r²SCAN+rVV10 predicts that Eu₃In₂P₄ [No. 58] has a formation energy per atom of -1.06 eV per atom. PBEsol predicts that cubic Gd₂O₃ has a cell volume per atom of 15.4 Å³ per atom. As measured, Gd2O3 (Ia-3) has a volume of 15.70 Å³/atom (diffraction). rVV10 predicts that CaCu5-type LaNi5 [P6/mmm] has an orientation-averaged shear modulus G of 57.3 GPa, an E (polycrystalline average) of 151 GPa, an isotropic Poisson's ratio of 0.315, a c11 of 201 GPa, a c12 of 108 GPa and a c13 of 88.2 GPa. In the lab, LaNi5 (P6/mmm) shows a shear modulus of 62.34 GPa (polycrystal, 0 K, resonant ultrasound), a Young's modulus of 162.8 GPa (0 K, resonant ultrasound), a Poisson's ratio of 0.31 (ultrasound), a C11 of 190 GPa (hexagonal), a C12 of 96.9 GPa (hexagonal) and a C13 of 84.8 GPa (hexagonal). revPBE+D3 gives cubic elpasolite Cs₂KMnF₆ a spin contribution to the Mn magnetic moment of 3.19 μ_B. LDA predicts that diamond cubic Sn has a c33 of 66.9 GPa, a c44 of 30.2 GPa and a c66 of 30.2 GPa. When Sn (Fd-3m) is measured, the C44 is 36.2 GPa (semiconducting form). SCAN gives delafossite CuInO₂ [No. 166] a cell volume per atom of 13.6 Å³ per atom. In experiments on it, the volume is 13.60 Å³/atom (diffraction). RPBE predicts that Bi₂O₂Se [No. 139] has a cell volume per atom of 19.7 Å³ per atom. As measured, Bi2O2Se (I4/mmm) has a volume of 18.49 Å³/atom (diffraction). OFR2 predicts that ErSi2 [P6/mmm] has a cell volume per atom of 18.3 Å³ per atom. B3LYP predicts that AlB2-type CrB2 [P6/mmm] has a c33 of 376 GPa, a c44 of 139 GPa and a c66 of 256 GPa. Experimentally, CrB2 (P6/mmm) has a C33 of 343.3 GPa (single crystal, 300 K, rectangular parallelepiped resonance), a C44 of 143.1 GPa (single crystal, 300 K, rectangular parallelepiped resonance) and a C66 of 233.2 GPa (single crystal, 300 K, rectangular parallelepiped resonance). AM05 predicts that Cs₂TeI₆ [No. 225] has a cell volume per atom of 47.5 Å³ per atom. BLYP gives 3R-AgInO₂ a cell volume per atom of 16.0 Å³ per atom. As measured, it has a volume of 14.63 Å³/atom (diffraction). HSE06+D3 predicts that tetragonal Fe₂B has a spin contribution to the Fe magnetic moment of 2.72 μ_B. As measured, it has an ordered moment of 1.9 μB (tetragonal CuAl2-type, for Fe). vdW-DF3-opt2 gives α-As2Te3 [C2/m] a cell length a of 14.299 Å, a lattice constant b of 4.071 Å, a lattice constant c of 9.851 Å and a lattice parameter β of 96.30 deg. Experiment gives it a = 14.4 Å (300 K, on the paper's own axes). PBEsol, at 300 K with vibrations, on the crystal relaxed again in that gives CrVO4-type InVO₄ a cell volume per atom of 13.7 Å³ per atom. In experiments on it, the volume is 13.53 Å³/atom (diffraction). LDA predicts that Mn₃Al₂Si₃O₁₂ garnet has a cell length a of 11.477 Å. Experimentally, it has a = 11.61 Å (spessartine (garnet), 298 K). PBE gives tetragonal BaTiO₃ [No. 99] a calculated smallest direct gap of 2.39 eV. In experiments on BaTiO3 (P4mm), the smallest direct gap is 3.05 eV (tetragonal, single crystal, 298 K, from k^2 extrapolation, optical absorption edge). r²SCANh gives Th₂Se₅ [No. 60] a cell length a of 8.023 Å, a lattice constant b of 10.686 Å and a lattice constant c of 8.045 Å. Experimentally, it has a = 7.922, b = 10.716, c = 7.938 Å (diffraction, on the paper's own axes). r²SCAN0 gives α-Cr₂O₃ (remark: without LO-TO splitting) an ω_max(Γ) of 726 cm⁻¹. HSEsol predicts that rock salt NbC has a Debye temp. of 816 K. In experiments on it, the Debye temperature is 637 K (NaCl type, 298 K, diffraction, X-ray Debye-Waller factors). LDA gives β-AgI a cell volume per atom of 32.0 Å³ per atom. As measured, AgI (P63mc) has a volume of 34.03 Å³/atom (diffraction). revPBE gives Ba₂CuTeO₆ [No. 12] (remark: it relaxed far from the starting structure) a cell length a of 11.056 Å, a lattice constant b of 5.750 Å, a lattice constant c of 10.281 Å and a lattice parameter β of 104.75 deg. optB88-vdW predicts that K₂WO₄ [No. 12] has a formation energy per atom of -2.44 eV per atom. Experimentally, it has a formation enthalpy of -1510.3 kJ/mol, or -2.2362 eV/atom. PBE predicts that europium iron garnet (Eu₃Fe₅O₁₂) has a c33 of 198 GPa, a c44 of 55.3 GPa and a c66 of 55.3 GPa. Measurements on Eu3Fe5O12 (Ia-3d) find a C44 of 76.2 GPa (ultrasonic velocities). rVV10, under hydrostatic pressure gives ilmenite-type MgTiO₃ an incompressibility of 162 GPa. In experiments on it, the bulk modulus is 161 GPa (single crystal, high-pressure single-crystal X-ray diffraction). rVV10 predicts that B19 TiPt [Pmma] has a magnetic moment per atom of 0.00 μ_B/atom. LAK predicts that monoclinic ZnAs₂ has a cell volume per atom of 24.6 Å³ per atom. When it is measured, the volume is 23.29 Å³/atom (diffraction). PET-MAD (a learned potential that was trained on r²SCAN), at its own relaxed structure and not DFT's predicts that D022 NbAl₃ [No. 139] has a cell volume per atom of 15.8 Å³ per atom. BLYP gives V5Ge3 [I4/mcm] a magnetic moment per atom of 0.00 μ_B/atom. BEEF-vdW predicts that NdB₄ [No. 127] has a cell length a of 7.237 Å and a lattice constant c of 4.123 Å. When it is measured, a = 7.219, c = 4.102 Å (tetragonal). r²SCAN0 gives RbAuCl4 [C2/c] a calculated band gap Eg of 4.23 eV. In experiments on it, the optical gap is 2.37 eV (layered ABX4 type, monoclinic, powder absorption spectroscopy). r²SCAN+D3 predicts that orthorhombic BeSiN₂ [No. 33] has a formation energy per atom of -1.45 eV per atom. B3LYP predicts that Pb₄Ga₄GeS₁₂ [No. 114] has a formation energy per atom of -0.71 eV per atom.